Simulation summary

optB88-vdW gives CrTa3Hf2C6 (space group Cm, #8) a net magnetic moment of 0.16 μB/atom.

AM05 gives 211 MAX phase AlNb2C a density of states within about 0.2 eV of the Fermi level of 0.391 states/eV per atom.

PET-MAD-S 1.6+D3(BJ) (machine-learned potential) gives Al2Sc4GaN7 (space group I4mm, #107) (+0.75% biaxial strain parallel to (110)) a volume of 10.2 Å³/atom.

LDA predicts that phosphorus (space group Cmce, #64) (under an applied pressure of 0.5 GPa) (remark: without LO-TO splitting) has a highest zone-center phonon frequency of 454 cm-1. In the lab, P (orthorhombic A17 black phosphorus, Cmce) at ambient pressure shows a highest zone-centre phonon of 467 cm⁻¹ (Raman).

GGA-PBE predicts that HfTi2CN2 (space group I4mm) has a formation energy of -1.49 eV/atom.

HSE gives silver orthovanadate (space group C2/c, #15) a theoretical smallest direct gap of 2.462 eV.

PET-OMat-S (machine-learned potential) predicts that Al3CuNiRu (space group P4mm, #99) has a shear modulus (Hill average) of 76.44 GPa, a Young's modulus (Hill average) of 196.3 GPa, an elastic constant C11 of 223.9 GPa, an elastic constant C12 of 117.5 GPa, an elastic constant C13 of 119.6 GPa and an elastic constant C33 of 205.2 GPa.

PBE+D3(BJ) predicts that PdNiTe4 (space group P2/m) (+2.25% shear strain between [010] and [100]) has a mean distance to the nearest neighbour of 2.605 Å, a shortest distance from Te to its first shell of neighbours of 2.581 Å and a longest distance from Te to its first shell of neighbours of 2.698 Å.

GGA-PBEsol predicts that Fe2P-type Pt2Ge (+2.25% [1-100] uniaxial strain, lateral dimensions fixed) has a density of states within about 0.2 eV of the Fermi level of 0.223 states/eV per atom.

PBE+D3(BJ) gives magnesium bromide (space group R-3m, #166) (with the lattice vectors of MgCl2) a shear modulus (Hill average) of 25.24 GPa, a Young's modulus (Hill average) of 65.73 GPa, an elastic constant C11 of 100.6 GPa, an elastic constant C12 of 39.45 GPa and an elastic constant C13 of 33.44 GPa.

GGA-PBE predicts that Si4C3Ge (space group Cm, #8) has a shortest distance from Ge to its first shell of neighbours of 2.247 Å and a longest distance from Ge to its first shell of neighbours of 2.264 Å.

GGA-PBE gives InGaAlP3 (space group P3m1) a lowest optical phonon at the zone centre (negative if imaginary) of 59.19 cm⁻¹.